Simulation summary

Calculations on Cd1 Mo1 O6 Si1 [P312, no. 149] (+1.2% strain applied along the [1-100] axis) with GGA-PBEsol yield an atomic volume of 11 Å³/atom.
With GGA-PBEsol, we obtain for Ba2 Si3 [Imm2, no. 44] an atomic volume of 30 Å³/atom.
With SevenNet-0 (machine-learned potential), we obtain for Ba2 Hf1 O6 Zr1 [P4/mmm, no. 123] an atomic volume of 15 Å³/atom.
With DFT-LDA, we obtain for Cs1 K1 S1 [F-43m, no. 216] an atomic volume of 36 Å³/atom.
With PET-OMat-S (machine-learned potential), we obtain for Al2 Ni1 Ru1 [P4/mmm, no. 123] (-1% strain applied along the [100] axis) an E(ε) − E(0) of 0.815 meV per atom and a longitudinal stress in uniaxial tension (+) or compression (−) of -1.996 GPa.
Calculations on marcasite-type ruthenium diantimonide with rVV10 (remark: doubtful: it includes the strain energy of another functional's geometry) yield a heat of formation of -0.1 eV/atom. Experiment gives it a formation enthalpy of -50.39 kJ/mol (powder, high-temperature direct synthesis calorimetry).
Calculations on Ag4 Gd3 Si6 [I4/mmm, no. 139] with PBE+U yield an atomic volume of 19 Å³/atom.
Calculations on Ag1 La1 Se1 Te1 [P2_1/c, no. 14] (in the LaAgSTe lattice) with PBE0@PBE yield a theoretical lowest direct bandgap of 1.984 eV.
Calculations on C4 Pb1 Si3 [P3m1, no. 156] with GFN1-xTB (tight binding) (remark: without LO-TO splitting) yield a highest phonon wavenumber at q = 0 (without LO–TO splitting) of 869 cm-1.
With PET-OMat-S (machine-learned potential), we obtain for InN [F-43m] (remark: without LO-TO splitting) a highest phonon wavenumber at q = 0 (without LO–TO splitting) of 434 cm-1. In experiments on InN (F-43m), the highest zone-centre phonon is 457 cm⁻¹ (film, Raman scattering).
With r²SCAN, we obtain for Hf1 Se8 Ti1 Zr2 [P-4m2, no. 115] an effective mass of electrons of 0.20 mₑ.
With SevenNet-0 (machine-learned potential), we obtain for GeSi5 [P2/m] (remark: without LO-TO splitting) a highest phonon wavenumber at q = 0 (without LO–TO splitting) of 404 cm-1.